{"formula": "HgZn4SeTe4", "sg": "Cm, monoclinic", "case": "(010) surface, 4.3 Å film", "xc": "r2SCAN meta-GGA", "E_vac − E_VBM [eV]": 5.65}
{"formula": "CoCuInBi", "sg": "Pmc21, orthorhombic", "xc": "HSE06 hybrid DFT", "average DOS within approximately ±0.2 eV of the Fermi level [states/eV per atom]": 0.437}
{"formula": "CrIrNi", "sg": "P21/m, monoclinic", "case": "(010) surface, 8.3 Å film", "xc": "r2SCAN meta-GGA", "average nearest-neighbour interatomic distance [angstrom]": 2.463, "height difference between the highest and lowest nuclei in the film [angstrom]": 6.212, "minimum nearest-neighbour distance [angstrom]": 2.423}
{"formula": "Na2MgSnSe4", "sg": "I-4", "case": "(100) surface, 17.2 Å film", "xc": "DFT (PBEsol)", "average nearest-neighbour interatomic distance [angstrom]": 2.627, "height difference between the highest and lowest nuclei in the film [angstrom]": 16.69, "minimum nearest-neighbour distance [angstrom]": 2.458}
{"formula": "Mg6Pt2Ag", "sg": "P-3m1", "case": "(10-10) surface, 11.9 Å film", "xc": "HSE12", "average DOS within approximately ±0.2 eV of the Fermi level [states/eV per atom]": 0.293}
{"formula": "Sr2CaAg2Al7", "sg": "C2/m, monoclinic", "case": "neutral Sr vacancy, 36-atom cell", "xc": "r2SCAN meta-GGA", "average nearest-neighbor outward relaxation at the defect site [angstrom]": -0.037, "maximum atomic displacement in the host lattice [angstrom]": 0.172}
{"formula": "ordered AtBr2.5Cl0.5", "sg": "Cm, monoclinic", "xc": "rVV10", "ρ [g/cm^3]": 5.138, "average nearest-neighbour interatomic distance [angstrom]": 2.731, "cell parameter a [angstrom]": 9.435, "unit cell dimension b [angstrom]": 6.928, "unit-cell parameter c [angstrom]": 8.456, "interaxial angle β in the conventional cell [°]": 91.09}
{"formula": "Hf3Ta2S3Se7", "sg": "P3m1, trigonal", "case": "As on the S site (site 2 of 3), 1 in 9", "xc": "vdW-DF2", "average DOS within approximately ±0.4 eV of the Fermi level [states/eV per atom]": 0.370}
{"formula": "Mg2Ga9Al", "sg": "P4/mmm", "case": "Zn substituting for Ga (site 1 of 4), 1 in 18", "xc": "optB86b-vdW", "average DOS within approximately ±0.4 eV of the Fermi level [states/eV per atom]": 0.366}
{"formula": "Rb6BiAsS8", "sg": "P-43m, cubic", "xc": "TASK", "remark": "doubtful", "hole effective mass (harmonic mean over directions) [mₑ]": 3.895}
{"formula": "fergusonite YNbO4", "sg": "C2/c, monoclinic", "xc": "BLYP", "theoretical largest spacing between adjacent energy levels near the Fermi level [eV]": 3.761, "theoretical ε(lowest unoccupied) − ε(highest occupied) [eV]": 3.761, "experimental value": "optical gap = 4.4 eV (at an unstated temperature, from Tauc plots of transmittance, on a single crystal)"}
{"formula": "Ag2GeTe3", "sg": "Cc, monoclinic", "xc": "r2SCAN+rVV10", "remark": "doubtful: it includes the strain energy of another functional's geometry", "formation energy [eV atom⁻¹]": -0.05}
{"formula": "YAlO3", "sg": "Pnma", "case": "B substituting for Al, 1 in 8", "xc": "r2SCAN meta-GGA", "theoretical largest spacing between adjacent energy levels near the Fermi level [eV]": 5.840, "theoretical ε(lowest unoccupied) − ε(highest occupied) [eV]": 5.840}
{"formula": "perovskite SrHfS3", "sg": "Pnma", "case": "(100) surface, 7.0 Å film", "xc": "r2SCAN+D3(BJ)+SOC", "theoretical smallest direct gap [eV]": 2.338}
{"formula": "Cd3Hg2SeTe4", "sg": "Imm2, orthorhombic", "xc": "r2SCAN+D3(BJ)", "electron effective mass m* [mₑ]": 0.04}
{"formula": "Y2PdGa", "sg": "P4/mmm", "case": "Al substituting for Ga, 1 in 8", "xc": "DFT (PBEsol)", "average DOS within approximately ±0.4 eV of the Fermi level [states/eV per atom]": 0.597}
{"formula": "HfPdSi", "sg": "P21/m, monoclinic", "case": "In on the Si site (next to 4 Hf and 5 Pd), 1 in 12", "xc": "BEEF-vdW", "average DOS within approximately ±0.4 eV of the Fermi level [states/eV per atom]": 0.344}
{"formula": "K4FeOsRu2O12", "sg": "R3m, rhombohedral", "xc": "GAM", "maximum local spin moment [Bohr magnetons]": 3.816}
{"formula": "SrRh2B2", "sg": "Fddd, orthorhombic", "xc": "r2SCAN+D3(BJ)-ATM", "atomic volume [Å³/atom]": 15.0, "experimental value": "volume = 15.02 Å³/atom (diffraction)"}
{"formula": "Rb2NaLiTe2", "sg": "P-4m2, tetragonal", "case": "I on the Te site, 1 in 8", "xc": "TPSS", "theoretical largest spacing between adjacent energy levels near the Fermi level [eV]": 2.084, "theoretical ε(lowest unoccupied) − ε(highest occupied) [eV]": 0.000}
{"formula": "Sc3Ru2Ir", "case": "(10-10) film, about 8 Å thick ({211} on the underlying cubic axes), with Pt for the outermost Ir", "xc": "DFT-LDA", "work function Φ [eV]": 3.43}
{"formula": "CsGaP", "sg": "Immm, orthorhombic", "case": "Si on the P site, 1 in 10", "xc": "r2SCAN meta-GGA", "average DOS within approximately ±0.4 eV of the Fermi level [states/eV per atom]": 0.236}
{"formula": "TaW2S6", "sg": "Cm, monoclinic", "case": "N on the S site (site 1 of 6), 1 in 30", "xc": "MACE-MPA-0 (machine-learned potential)", "remark": "doubtful: it includes the strain energy of another functional's geometry", "substitution energy E_sub [eV]": 1.72}
{"formula": "Ba2LaAg6", "sg": "P6/mmm, hexagonal", "case": "(10-10) surface, 21.6 Å film", "xc": "DFT (PBEsol)", "work function Φ [eV]": 2.97}